First-principles data

- WTiSiGe3 (C2), (100) surface, 10.5 Å film: optB86b-vdW density of states within about 0.2 eV of the Fermi energy 0.506 states/eV per atom
- CuAlSSe (Cc), (010) facet, 3.8 Å thin film: DFT-LDA electron affinity 3.6 eV
- LuMoN<sub>3</sub> (R3c): HSE06 hybrid DFT ρ 8.512 g/cc, average nearest-neighbor distance ⟨d<sub>NN</sub>⟩ 1.923 Å, length of lattice vector a 5.469 Å, lattice constant c 14.14 Å, average distance from Mo to its 3 nearest neighbors 1.828 Å
- Zr<sub>4</sub>Ni<sub>7</sub>Ge<sub>6</sub> (Im-3m), Sb<sub>Ge</sub> center, substitution level 1/12: mBEEF (remark: doubtful: it includes the strain energy of another functional's geometry) ΔE<sub>sub</sub> 0.5 eV
- Ir<sub>3</sub>Al<sub>4</sub> (R-3m), (0001) facet, 13.5 Å thin film: HSE06 hybrid DFT density of states within about 0.2 eV of the Fermi energy 0.376 states/eV per atom
- Pt<sub>3</sub>Ni<sub>5</sub>Ge<sub>5</sub>Si<sub>3</sub> (Cm), neutral Ni<sub>Ge</sub> center (site 2 of 4), supercell size: 32 atoms: r2SCAN meta-GGA (remark: doubtful: the average over energy may be far from the value at the Fermi level itself, and can even change the other way) density of states within about 0.4 eV of the Fermi energy 0.403 states/eV per atom
- Co<sub>5</sub>Ni (P-62m): r2SCAN+rVV10 net magnetization 1.6 Bohr magnetons per atom
- Pt<sub>4</sub>SSe<sub>3</sub>Te<sub>4</sub> (Pm), neutral Pt<sub>Te</sub> center (site 3 of 4), relative to the pure elements, supercell of 24 atoms: MACE-MPA-0 (machine-learned potential) (remark: doubtful: it includes the strain energy of another functional's geometry) formation enthalpy 1.6 eV
- BaBiAgSSe<sub>2</sub> (Cmcm): GGA-PBEsol V/N 26 Å^3/atom
- RuCo<sub>4</sub>Ni<sub>3</sub> (Pmm2): r2SCAN meta-GGA (remark: doubtful) formation energy from the elements 0.1 eV atom⁻¹
- antiferroelectric lead zirconium oxide, Sb<sub>Pb</sub> center (8-fold site), substitution level 1/8: r2SCAN meta-GGA ΔE<sub>sub</sub> 2.2 eV
- In<sub>7</sub>GaSe<sub>6</sub>S<sub>2</sub> (P3m1), Cd<sub>In</sub> center (site 2 of 7), substitution level 1/21: HSE06+D3(BJ) calculated width of the largest electronic gap close to E<sub>F</sub> 0.940 eV, calculated HOMO-LUMO gap 0.000 eV, highest spin moment of any atom 0.101 μ_B
- LaBiO2I2 (P4mm): HSE06+D3 length of lattice vector a 4.055 Å, lattice constant c 9.454 Å, ρ 6.770 g/cc, average nearest-neighbor distance ⟨d<sub>NN</sub>⟩ 2.708 Å, average distance from I to its 17 nearest neighbors 3.907 Å
- Ga13CN (R3m): DFT-LDA (remark: doubtful: it includes the strain energy of another functional's geometry) formation energy from the elements 0.1 eV atom⁻¹
- MgZrSe<sub>2</sub> (P6<sub>3</sub>/mmc), (10-10) facet, 9.6 Å thin film: r2SCAN meta-GGA work function Φ 3.8 eV
- MgCuAs (P6<sub>3</sub>mc), (10-10) facet, 10.6 Å thin film: HSEsol electron affinity 4.4 eV
- Ta3ReSe8 (Imm2): r2SCAN meta-GGA density of states within about 0.4 eV of the Fermi energy 0.364 states/eV per atom
- laitakarite (Bi4Se3) (R-3m), Fe substituting for Bi (3-fold site), 25% Fe: r2SCAN meta-GGA (remark: doubtful: the moment doesn't fit the electron count, so bands are partly filled on this k-mesh) total spin moment per cell 3.102 μ_B, highest spin moment of any atom 3.184 μ_B
- InAl<sub>5</sub>N<sub>4</sub>P<sub>2</sub> (Cm), neutral Vac<sub>Al</sub> center (site 1 of 5), supercell size: 36 atoms: HSE12 density of states within about 0.4 eV of the Fermi energy 0.034 states/eV per atom
- NbWMo2Si8 (I4/mmm), neutral Si vacancy (next to 4 Mo, 5 Si and 1 W), 24-atom cell: WC density of states within about 0.4 eV of the Fermi energy 0.412 states/eV per atom
- ZrTiI<sub>4</sub>, Ta<sub>Zr</sub> center in a sheet, substitution level 1/6: HSE06 hybrid DFT (remark: doubtful) electron affinity 3.4 eV
- SrSbAsO<sub>6</sub> (P312): GGA-PBEsol V/N 13 Å^3/atom
- Fe3Pt (I4/mmm), (100) surface, 5.5 Å film: HISS (remark: doubtful: the run may have ended in a false, metastable or unconverged electronic or spin state) work function Φ 4.2 eV
- diindium selenide (C2/m): r2SCAN meta-GGA density of states within about 0.4 eV of the Fermi energy 0.173 states/eV per atom
- Rb<sub>2</sub>CaH<sub>4</sub> (I4/mmm): r2SCAN meta-GGA V/N 21 Å^3/atom [lab value: volume = 21.57 Å³/atom (diffraction)]
- NaAu<sub>3</sub>TiTe<sub>4</sub> (P-43m), neutral Vac<sub>Ti</sub> center, relative to the pure elements, supercell of 36 atoms: r2SCAN meta-GGA formation enthalpy 4.2 eV
- TiNbMo<sub>4</sub>Ru<sub>2</sub> (R-3m), (10-10) facet, 3.8 Å thin film: HSE06 hybrid DFT calculated energy gap 0.0 eV
- BaHfAu<sub>2</sub>Ga<sub>2</sub> (P-6m2), (11-20) facet, 6.7 Å thin film: r2SCAN meta-GGA work function Φ 3.3 eV
- Sc<sub>3</sub>Cd<sub>2</sub>InO<sub>8</sub> (Cm): GGA-PBEsol formation energy from the elements -2.4 eV atom⁻¹
- Au<sub>3</sub>Ag (P-6m2), (11-20) facet, 4.3 Å thin film: DFT-LDA (remark: doubtful: it includes the strain energy of another functional's geometry) surface formation energy 1.7 J m-2
- In<sub>2</sub>Al<sub>3</sub>Ga<sub>3</sub>Te<sub>4</sub>S<sub>4</sub> (Cm): HSE06+D3 V/N 27 Å^3/atom
- YAsS<sub>4</sub> (P-1), 2D sheet, 2-layer stack: HSE06+D3 average nearest-neighbor distance ⟨d<sub>NN</sub>⟩ 2.247 Å, thickness t measured between outermost atomic centres 12.37 Å, mean interlayer d-spacing 7.075 Å